BN, 2D slab; HSE06@PBE; theoretical smallest direct gap: 6.107 eV
CaTi4S8 in R-3m; PBE; volume: 21.3 Å³/atom
Ir5Ni3Ge4 in Pmm2, orthorhombic; SevenNet-l3i5 (machine-learned potential) (remark: doubtful: it relaxed to a cell whose proportions differ from the given one's by over 8%); formation energy: -0.15 eV/atom
YSi2NbO8 in I-4, tetragonal, -3.6% biaxial strain in (001), no Poisson relaxation; AM05; theoretical smallest direct gap: 3.019 eV
hexagonal perovskite RbNiCl3, -2.25% (0001) biaxial strain; PBE; volume: 25.2 Å³/atom; vs experiment: unstrained RbNiCl3 (P63/mmc): volume = 24.74 Å³/atom (diffraction)
Sn2GeSiO8 in Cmmm, orthorhombic, +4.5% (001) biaxial strain; rigid-ion Morse (force field); energy relative to the unstrained cell: 55.35 meV/atom; mean in-plane stress, positive in tension: 17.29 GPa
W5Mo2C7 in Cm, monoclinic, +3.6% [001] uniaxial strain, lateral dimensions fixed; PBE; density of states within about 0.4 eV of the Fermi level: 0.185 states/eV per atom; energy relative to the unstrained cell: 28.89 meV/atom; uniaxial stress, positive in tension: 23.41 GPa
ordered InP0.25Sb0.75 in P3m1, trigonal, -1.6% (0001) biaxial strain; r2SCAN; density of states within about 0.2 eV of the Fermi level: 0.033 states/eV per atom